First-principles data

optB88-vdW gives LaMg₂Cu₂ (I4/mmm) a N(E) within ~0.2 eV of EF of 0.660 states/eV per atom.
HSE06 gives NbS (P6̄m2) (biaxially strained by -1% in the (101̄0) plane) a N(E) within ~0.2 eV of EF of 0.497 states/eV per atom, an average vF of 6.875 10⁵ m/s, a strain energy per atom of 2.970 meV/atom and an average of the two in-plane principal stresses (tension taken as positive) of -3.684 GPa.
MS-B86bl predicts that VFeF₆ (R3̄) has a N(E) within ~0.2 eV of EF of 0.549 states/eV per atom, a spin polarization around the Fermi energy of -100 % and a maximum spin magnetic moment on a single atom of 4.125 Bohr magnetons.
rMGGAC predicts that Ag₂LaCu (F4̄3m) has a N(E) within ~0.2 eV of EF of 0.663 states/eV per atom and an average vF of 4.248 10⁵ m/s.
vdW-DF-cx predicts that In2Te (Cmcm) has a N(E) within ~0.2 eV of EF of 0.411 states/eV per atom.
LDA gives V₇Cu (Im3̄m) a N(E) within ~0.2 eV of EF of 1.155 states/eV per atom.
WC predicts that Y₂Fe₄Si₃Ge (Amm2) (under biaxial strain of +2.4% in the (001) plane, other dimensions fixed) has a N(E) within ~0.2 eV of EF of 0.762 states/eV per atom.
LDA (VWN) gives MnSnTaS₆ (P3m1) a N(E) within ~0.2 eV of EF of 0.329 states/eV per atom, a spin polarization around the Fermi energy of -32.35 % and a maximum spin magnetic moment on a single atom of 2.878 Bohr magnetons.
PBEsol+SOC predicts that rhombohedral LaFeO₃ (biaxially strained by -2.4% in the (0001) plane) has a N(E) within ~0.2 eV of EF of 0.608 states/eV per atom, a maximum spin magnetic moment on a single atom of 2.862 Bohr magnetons and a largest absolute orbital contribution to an atom's magnetic moment of 0.068 Bohr magnetons. Measurements on unstrained LaFeO3 (orthorhombic perovskite, Pnma) find an ordered moment of 4.4 μB (for Fe, neutron diffraction).
r2SCAN predicts that CuHfSn (P6₃mc) has a N(E) within ~0.2 eV of EF of 0.323 states/eV per atom, a direction-averaged Drude plasma frequency of 3.233 eV, a ħω_p,ab of 2.285 eV, an unscreened plasma frequency along c of 4.573 eV, a ρ × λ (directional average) of 23.62 10⁻¹⁶ Ω m² and a (ρλ)_ab of 44.24 10⁻¹⁶ Ω m².
LAK predicts that Mg₃Pd₂AuGa₃ (P6̄2m) has a N(E) within ~0.2 eV of EF of 0.307 states/eV per atom.
r2SCAN predicts that Pd2Si (Immm) has a N(E) within ~0.2 eV of EF of 0.308 states/eV per atom, an average vF of 8.941 10⁵ m/s, a direction-averaged Drude plasma frequency of 7.245 eV and a ρ × λ (directional average) of 9.141 10⁻¹⁶ Ω m². As measured, Pd2Si (P-62m) has a plasma energy of 2.8 eV (Drude fit to optical constants).
r2SCAN gives ordered Sn₀.₂₅Si₀.₂₅Ge₀.₅ (Pm) (uniaxial [010] strain of +1%) a N(E) within ~0.2 eV of EF of 0.021 states/eV per atom, a strain energy per atom of 0.877 meV/atom and a uniaxial stress (tension positive) of 1.102 GPa.
LDA predicts that V (Im-3m) has a N(E) within ~0.2 eV of EF of 1.690 states/eV per atom, an average vF of 4.210 10⁵ m/s, a direction-averaged Drude plasma frequency of 8.807 eV and a ρ × λ (directional average) of 3.225 10⁻¹⁶ Ω m². Measurements on it find a plasma energy of 4.92 eV (from infrared Drude fit, optical).
PBEsol predicts that PdMn₈ (I4/mmm) has a N(E) within ~0.2 eV of EF of 1.270 states/eV per atom, a Hill shear modulus of 140.4 GPa, a VRH Young's modulus of 361.6 GPa, an elastic stiffness constant C11 of 491.9 GPa, an elastic stiffness constant C12 of 128.3 GPa and an elastic stiffness constant C13 of 226.4 GPa.
PBEsol predicts that HfTiMoAg (P4mm) has a N(E) within ~0.2 eV of EF of 0.804 states/eV per atom, an average vF of 3.734 10⁵ m/s, a Hill shear modulus of 45.39 GPa, a VRH Young's modulus of 123.2 GPa, an elastic stiffness constant C11 of 231.1 GPa and an elastic stiffness constant C12 of 115.9 GPa.
LDA gives C₅Si₃ (Amm2) a N(E) within ~0.2 eV of EF of 0.086 states/eV per atom.
LDA gives Ti₂MoPt (Fm3̄m) (fixed Hf₂MoPt cell) a N(E) within ~0.2 eV of EF of 0.485 states/eV per atom and an average vF of 3.127 10⁵ m/s.
HSE06 predicts that Ti₄C₂AsSe (P6̄m2) has a N(E) within ~0.2 eV of EF of 0.299 states/eV per atom.
HISS predicts that NiAl₂ (P2₁/m) has a N(E) within ~0.2 eV of EF of 0.299 states/eV per atom.
HSE06 predicts that NbV₂C₂ (R3̄m) has a N(E) within ~0.2 eV of EF of 0.360 states/eV per atom.
r2SCAN+SOC predicts that TiNb₂C₂ (Immm) has a N(E) within ~0.2 eV of EF of 0.444 states/eV per atom.
LDA predicts that TaNb3Mo4 (Pmmm) (-0.8% uniaxial strain along [010]) has a N(E) within ~0.2 eV of EF of 0.609 states/eV per atom.
SCAN predicts that Nb₂V₃Fe (R3̄m) (biaxially strained by -3% in the (0001) plane) has a N(E) within ~0.2 eV of EF of 0.918 states/eV per atom.
MS0 gives In2B2N2SbAs (Cm) a N(E) within ~0.2 eV of EF of 0.087 states/eV per atom.
PBEsol predicts that anti-CdI2-type Ti₂O has a N(E) within ~0.2 eV of EF of 0.363 states/eV per atom, an average vF of 3.699 10⁵ m/s, a Hill shear modulus of 112.0 GPa, a VRH Young's modulus of 282.5 GPa, an elastic stiffness constant C11 of 354.5 GPa and an elastic stiffness constant C12 of 92.82 GPa.
r2SCAN+SOC predicts that CaLa2Se3 (P-3m1) has a N(E) within ~0.2 eV of EF of 0.433 states/eV per atom.
SOGGA gives LaCaSi₄ (I4̄m2) (fixed SrCaSi₄ cell) a N(E) within ~0.2 eV of EF of 0.413 states/eV per atom.
rSCAN predicts that LaAl (Pm3̄m) (fixed YAl cell) has a N(E) within ~0.2 eV of EF of 0.412 states/eV per atom and an average vF of 4.379 10⁵ m/s.
HSE06 gives V3Sn (P4/mmm) a N(E) within ~0.2 eV of EF of 0.524 states/eV per atom and an average vF of 3.221 10⁵ m/s.
AM05 gives Ag2CuZn (C2/m) a N(E) within ~0.2 eV of EF of 0.262 states/eV per atom and an average vF of 11.32 10⁵ m/s.
optB88-vdW gives IrPt₃Rh₄ (R3̄m) (under 3 GPa) a N(E) within ~0.2 eV of EF of 1.608 states/eV per atom.